First-principles data

Within DD-r2SCANH, AlGaO3 (C2/c) (+0.8% biaxial strain in the (001) plane) is found to have a calculated smallest direct gap of 6.434 eV. As measured, AlGaO3 (alloy, R-3c) has a band gap of 6.45 eV (film, XPS energy-loss onset).